DFT results

Al₃YN₄ (space group P3m1) | DFT (PBE) | atomic volume 12.4 Å³/atom
MoReTa₂P₄ (space group P3m1) | r2SCAN meta-GGA | atomic volume 15.0 Å³/atom
rock salt cesium bromide, at 2 GPa | DFT-LDA | atomic volume 40.2 Å³/atom
Cu2Co3Pt (space group Cmmm) | DFT (PBEsol) | atomic volume 11.7 Å³/atom
TaSn₂YO₆ (space group P4/mmm), at 12 GPa | DFT (PBE) | atomic volume 13.8 Å³/atom
barium monosilicide (space group Cmcm) | PET-OMat-S (machine-learned potential) | atomic volume 32.0 Å³/atom; vs lab value: volume 30.97 Å³/atom (diffraction)
Sn₁₁Ag₃Ni₄ (space group Amm2) | DFT (PBE) | atomic volume 20.7 Å³/atom
CaTi2SnO6 (space group P4/mmm) | MACE-MPA-0 (machine-learned potential) | atomic volume 12.0 Å³/atom